DFT results

Compound; Space group; Method; Result; measured
Hf₂Al₃; Fdd2, #43; DFT (r2SCAN); "lattice constant a 9.479 Å; length of lattice vector b 13.74 Å; unit-cell parameter c 5.494 Å; mass density 8.127 g/cm^3; mean NN distance 2.709 Å; minimum distance between any two atoms 2.627 Å"; a = 9.529, b = 13.763, c = 5.522 Å (on the paper's own axes), density = 8.036 g/cm³ (X-ray)
PtBi2; I4/mmm; DFT (PBEsol); "lattice constant a 3.397 Å; unit-cell parameter c 12.65 Å; mass density 13.95 g/cm^3; mean NN distance 2.959 Å; minimum distance between any two atoms 2.959 Å"; PtBi2 (pyrite, Pa-3): density = 13.526 g/cm³ (298 K)